First-principles data

crystal & symmetry & system & experiment & theory & remark & cell volume per atom [Å³ per atom] \\
\hline
orthorhombic WTiO4 & #65 & under 2.5 GPa & - & PET-OMAD-S (machine-learned potential) & - & 10.6 \\
tetragonal SnCuO2 & #99 & - & - & LDA & doubtful: it relaxed to a cell whose proportions differ from the given one's by over 8% & 13.6 \\
rhombohedral Mn2P2S3Se3 & #146 & +1% isotropic strain within the (0001) plane & - & rev-vdW-DF2 & - & 21.7 \\
tetragonal LaNbO4 (lanthanum niobate) & #115 & - & LaNbO4 (C2/c): volume 13.85 Å³/atom (diffraction) & PBE & - & 12.8 \\
MgPb2Zn3S6 & P4/mmm & - & - & PBE & - & 21.8 \\
FeSi-type RuSi & P213 & +1.5% biaxial strain in the (001) plane & - & PBE & - & 13.5 \\
orthorhombic Sc3TaO7 & #20 & - & - & MACE-MPA-0+D3(BJ) (machine-learned potential) & - & 11.7 \\
hexagonal TiS (titanium(II) sulfide) & #187 & uniaxial strain ε = -2% along [0001] & unstrained TiS (R-3m): volume 14.86 Å³/atom (diffraction) & GFN1-xTB (tight binding) & - & 15.6 \\
wurtzite aluminum antimonide & #186 & - & AlSb (F-43m): volume 28.86 Å³/atom (diffraction) & PBE & - & 30.0 \\
TlMnHf2F11 & C2/m & - & - & PBE+U & - & 16.6 \\
face-centered cubic metallic rhodium & - & - & volume 13.75 Å³/atom (diffraction) & PW91 & - & 14.1 \\
monoclinic GaInO3 & #12 & under 2 GPa & GaInO3 (P63/mmc) at ambient pressure: volume 11.42 Å³/atom (diffraction) & PBE & - & 12.0 \\
hexagonal ZrReS2Te2 & #187 & - & - & optB88-vdW & - & 23.8 \\
tetragonal InSc4Al2N7 & #107 & - & - & PBE & - & 11.0 \\
Ta2Nb4AsP5 & Cm & +1% uniaxial strain along [001] & - & TPSS & - & 16.2 \\
NaAlTe2 & P3m1 & - & - & BLYP & - & 37.9 \\
β-quartz silicon dioxide & - & +1% isotropic strain within the (10-10) plane & unstrained SiO2 (P6222): volume 13.23 Å³/atom (diffraction) & non-SCC DFTB (tight binding) & - & 13.1 \\
monoclinic SnGeSi6 & #6 & - & - & LDA & - & 21.3 \\
δ-niobium mononitride & - & under 10 GPa & NbN (Fm-3m) at ambient pressure: volume 10.57 Å³/atom (diffraction) & PET-OMAD-S (machine-learned potential) & - & 10.2 \\
Mn3NiN & Pm-3m & +0.75% uniaxial strain along [001] & unstrained Mn3NiN (Pm-3m): volume 11.74 Å³/atom (diffraction) & PBEsol & - & 10.4 \\
orthorhombic NaH2OCl & #63 & - & - & PET-OMat-S (machine-learned potential) & - & 14.5 \\
Hf2CuAl3 & Cm & -3% biaxial strain in the (001) plane & - & PBEsol & - & 16.0 \\
orthorhombic PtNi6CuAl8 & #47 & - & - & PET-OMat-S (machine-learned potential) & - & 12.5 \\
WTiNb2O8 & Pm & -1% uniaxial strain along [001] & - & PET-OMat-S (machine-learned potential) & - & 11.9 \\